Simulation summary

formula & space group & case & measured & functional & remark & result \\
\hline
Pb3ZrHf2O9 & Cmmm & - & - & r2SCAN & doubtful & hole mass (harmonic mean over directions) 0.541 m_e \\
InAuSb2 & P3m1 & on the lattice of InGaSb2 & - & PBEsol & - & density of states within about 0.2 eV of the Fermi level 0.812 states/eV per atom; mean Fermi velocity 4.491 10⁵ m/s \\
Ta7W & Im-3m, No. 229 & - & - & MACE-MPA-0 (machine-learned potential) & - & lowest optical phonon at the zone centre (negative if imaginary) 89.31 cm⁻¹ \\
Ba3Al2Si2 & Immm, No. 71 & - & volume 29.86 Å³/atom (diffraction) & PBEsol & - & volume 30.4 Å³ per atom \\
Sr2HfTaO6 & P4/mmm, No. 123 & - & - & SevenNet-0 (machine-learned potential) & without LO-TO splitting & top optical phonon 648 cm⁻¹ \\
Heusler Ni2MnSn & Fm-3m & - & saturation moment per atom 1.02 μB & revTPSS & - & net moment 1.03 μB per atom \\
alpha-Ga4GeO8 & - & - & - & LDA & - & hole mass (harmonic mean over directions) 3.042 m_e \\
Zn2SSe & Amm2, No. 38 & - & - & rev-vdW-DF2 & - & density of states within about 0.2 eV of the Fermi level 0.149 states/eV per atom; mean Fermi velocity 3.569 10⁵ m/s \\
SiC & Pmm2 & +4.5% biaxial strain in the (100) plane & - & PBEsol & - & longest distance from Si to its first shell of neighbours 2.530 Å; strain normal to the (100) plane -2.674 % \\
MnSiN2 & Pna2_1, No. 33 & - & - & revPBE & - & net moment 0.00 μB per atom \\
RbVCrO6 & Imma, No. 74 & at 4 GPa & - & r2SCAN+rVV10 & - & computed band gap 0.78 eV \\
BaZr3O6 & P4/mmm, No. 123 & - & - & PBEsol & - & density of states within about 0.2 eV of the Fermi level 0.534 states/eV per atom \\
Li8SnO6 & P63cm & - & - & LDA & - & bulk modulus 82 GPa \\
BaFe2TiO6 & R3, No. 146 & - & - & PBEsol & - & volume 11.5 Å³ per atom \\
NbNi9Al2 & P4/mmm, No. 123 & +1.5% uniaxial strain along [100] & - & PW91 & doubtful & density of states within about 0.4 eV of the Fermi level 0.498 states/eV per atom \\
Sn3Ge & C2/m & -1.5% uniaxial strain along [100] & - & SevenNet-0 (machine-learned potential) & doubtful: it relaxed to a cell whose proportions differ from the given one's by over 8% & energy relative to the unstrained cell 1.921 meV/atom; uniaxial stress, positive in tension -1.546 GPa \\